{"compound": "cubic Cs2LiBiBr6", "space_group": "Fm-3m", "method": "WC", "V/N [A^3/atom]": 34}
{"compound": "Z-phase NbCrN", "method": "MACE-MPA-0 (machine-learned potential)", "V/N [A^3/atom]": 11, "expt.": "volume 11.36 Å³/atom (diffraction)"}
{"compound": "tetragonal YInSc2Te2", "space_group": "P4mm", "system": "(001) biaxial strain, ε = -0.8%", "method": "r²SCAN", "V/N [A^3/atom]": 26}
{"compound": "orthorhombic TiTa3Si2", "space_group": "Fmm2", "system": "(001) biaxial strain, ε = +1.5%", "method": "HSEsol", "V/N [A^3/atom]": 16}
{"compound": "CrAl4", "space_group": "Im-3m", "method": "MACE-MPA-0 (machine-learned potential)", "V/N [A^3/atom]": 18}
{"compound": "tetragonal BaAgSiGe2", "space_group": "I4mm", "method": "PET-OMat-S (machine-learned potential)", "V/N [A^3/atom]": 23}
{"compound": "Pt2Mo-type MoNi2", "system": "(001) biaxial strain, ε = -1.5%", "method": "PET-OMAD-S (machine-learned potential)", "V/N [A^3/atom]": 12}
{"compound": "orthorhombic PtSiS", "space_group": "Pca21", "method": "r²SCAN", "V/N [A^3/atom]": 16}
{"compound": "Li2YScI8", "space_group": "C2/m", "method": "r2SCAN+D3(BJ)", "V/N [A^3/atom]": 36}
{"compound": "rhombohedral ordered BeZnSe1.5Te0.5", "space_group": "R3m", "method": "r²SCAN", "V/N [A^3/atom]": 21}
{"compound": "trigonal MoAlGe", "space_group": "P3212", "method": "HSE", "V/N [A^3/atom]": 15}
{"compound": "palmierite-type strontium orthovanadate", "system": "(10-10) biaxial strain, ε = -3%", "method": "r2SCAN+SOC", "V/N [A^3/atom]": 14, "expt.": "unstrained Sr3V2O8 (R-3m): volume 14.10 Å³/atom (diffraction)"}